According to SOGGA, Li2LaBiSe4 (P2/m) (remark: doubtful: it includes the strain energy of another functional's geometry) has a formation energy of -1.2 eV per atom.
According to r2SCAN meta-GGA, LaGaOSe2 (Aem2) has a mean atomic volume of 22 Å^3/atom.
At the HSEsol level, CaYSn2 (P4/mmm) shows a lowest optical phonon frequency at Γ (imaginary shown as negative) of 86.62 1/cm.
According to rMS-RPBEl, VSb4 (C2/c) (remark: doubtful: it relaxed to a cell whose proportions differ from the given one's by over 8%) has a formation energy of 0.0 eV per atom.
According to GGA-PBEsol, SiB (R3m) has a ρλ figure of merit for basal-plane transport of 6.290 10⁻¹⁶ Ω m² and a ρλ along the c-axis of 6.078 10⁻¹⁶ Ω m².
At the HSE06 hybrid DFT level, W3N (P6_322) shows a mean atomic volume of 13 Å^3/atom.
According to PET-OMAD-S (machine-learned potential), TaPt2Cu (I4/mmm) has a VRH shear modulus G of 89.88 GPa, a VRH Young's modulus of 239.7 GPa, an elastic stiffness constant C11 of 299.3 GPa, an elastic stiffness constant C12 of 219.0 GPa, an elastic stiffness constant C13 of 187.0 GPa and an elastic stiffness constant C33 of 373.4 GPa.
According to HSE03, CaZnPN (P4/nmm) has a mean atomic volume of 16 Å^3/atom.
At the GGA-PBEsol level, YGe2NbO8 (I-4m2) shows a lowest optical phonon frequency at Γ (imaginary shown as negative) of 75.07 1/cm, an ε∞ (isotropic average) of 4.836, a mean κ_lat (T = 300 K) of 8.744 W/(m·K), an in-plane (⊥ c) lattice thermal conductivity at 300 K of 8.231 W/(m·K), a lattice contribution to the c-axis thermal conductivity at 300 K of 9.770 W/(m·K) and a direction-averaged lattice contribution to the thermal conductivity at 300 K with every element isotopically pure of 8.786 W/(m·K).
At the r2SCAN+SOC level, HfNbMo2C4 (Cmmm) shows a density of electronic states g(E) within roughly 0.2 eV on either side of the Fermi level of 0.397 states/eV per atom.
According to r2SCAN50, ordered Hg0.5Zn0.5Se0.5S0.5 (Cc) has a calculated Eg of 3.7 eV.
According to HSE12s, ordered Sr0.75Ca0.25Br2 (I4/mmm) has a mean atomic volume of 33 Å^3/atom.
According to optB88-vdW, ordered Rb0.5Na0.5CdP (P4mm) has a calculated Eg of 0.2 eV.
At the HSE06 hybrid DFT level, tetrataenite (NiFe) (shear strain of +3.6% between the [001] and [100] directions) shows a net magnetic moment μ of 2.1 Bohr magnetons per atom. In experiments on unstrained Fe0.5Ni0.5 (alloy, Fm-3m), the saturation moment per atom is 1.69 μB (experimental value quoted from Swartzendruber et al.).
According to DFT-LDA, Ga3AlPAs3 (P3m1) (remark: doubtful: it includes the strain energy of another functional's geometry) has a formation energy of -0.4 eV per atom.
At the PET-OMAD-S (machine-learned potential) level, B2PAs (I-42d) shows an elastic stiffness constant C44 of 140.2 GPa, a ν (Hill average) of 0.179, a hardness (Vickers, empirical estimate) of 17.82 GPa, a polycrystalline P-wave velocity of 8.462 km/s, a polycrystalline shear wave velocity of 5.289 km/s and a Debye temperature from elastic wave velocities of 746.5 K.
At the GGA-PBEsol level, Ba2ZnO2BrCl (Cm) shows a mean atomic volume of 23 Å^3/atom.
According to MS0, CaSn2S3 (P-3m1) has a formation energy of -1.0 eV per atom.
According to GGA-PBEsol, RuPtGaGe (F-43m) has a formation energy of -0.2 eV per atom.
At the GGA-PBEsol level, YAgTe2 (P-42_1m) shows a lowest optical phonon frequency at Γ (imaginary shown as negative) of 44.73 1/cm, a mean κ_lat (T = 300 K) of 1.260 W/(m·K), an in-plane (⊥ c) lattice thermal conductivity at 300 K of 1.270 W/(m·K), a lattice contribution to the c-axis thermal conductivity at 300 K of 1.240 W/(m·K) and a direction-averaged lattice contribution to the thermal conductivity at 300 K with every element isotopically pure of 1.264 W/(m·K).
At the SevenNet-l3i5 (machine-learned potential) level, RbAgAsCl6 (C2) (remark: without LO-TO splitting) shows a highest Γ-point phonon frequency of 260 1/cm.
According to r2SCAN meta-GGA, Hf2RuCu (Fm-3m) has a theoretical density of 12.82 g/cc, a nearest-neighbor distance averaged over all atoms of 2.800 Å, a unit-cell edge length a of 6.465 Å and an average distance from the Ru site to its 8 nearest neighbors of 2.800 Å.
According to DFT-LDA, Mg3N2 (P63/mmc) (-1.5% biaxial strain in the (0001) plane) (remark: without LO-TO splitting) has a highest Γ-point phonon frequency of 702 1/cm.
At the HSE06 hybrid DFT level, MoW3O8 (Pm-3m) shows a mean atomic volume of 10 Å^3/atom.
According to PBEsol+SOC, TaVCr4Ga2 (I4/mmm) (remark: doubtful) has a net magnetic moment μ of 0.6 Bohr magnetons per atom.
At the optB88-vdW level, TaNiGa (F-43m) ((001) in-plane biaxial strain of -2%) shows an E(ε) − E(0) of 12.00 meV/atom and an average in-plane stress (tensile positive) of -6.213 GPa.
According to rigid-ion Morse (force field), LiScSn2O6 (R3) has an elastic stiffness constant C44 of 95.67 GPa, a ν (Hill average) of 0.260, a polycrystalline P-wave velocity of 7.175 km/s, a polycrystalline shear wave velocity of 4.087 km/s and a Debye temperature from elastic wave velocities of 598.8 K.
At the GGA-PBEsol level, Mg2EuAs2 (P-3m1) shows a unit-cell edge length a of 4.362 Å, a length of lattice vector c of 7.098 Å, a theoretical density of 4.975 g/cc, a nearest-neighbor distance averaged over all atoms of 2.736 Å, a shortest center-to-vertex distance in the As coordination polyhedron of 2.650 Å and a d_max from As to its first coordination shell of 2.725 Å. Measurements on it find a = 4.393, c = 7.321 Å (X-ray diffraction).
According to MACE-MPA-0 (machine-learned potential), BaAgO2 (Cmmm) has a lowest optical phonon frequency at Γ (imaginary shown as negative) of 31.74 1/cm.
According to GAM, BaS2 (Immm) has a lowest optical phonon frequency at Γ (imaginary shown as negative) of 88.17 1/cm.
According to DFT-LDA, WNi3 (Pm-3n) has a formation energy of -0.1 eV per atom.
At the GGA-PBEsol level, HfZrSnC (P6_3mc) shows a density of electronic states g(E) within roughly 0.2 eV on either side of the Fermi level of 0.390 states/eV per atom, a VRH shear modulus G of 93.37 GPa, a VRH Young's modulus of 230.4 GPa, an elastic stiffness constant C11 of 257.9 GPa, an elastic stiffness constant C12 of 64.82 GPa and an elastic stiffness constant C13 of 98.50 GPa.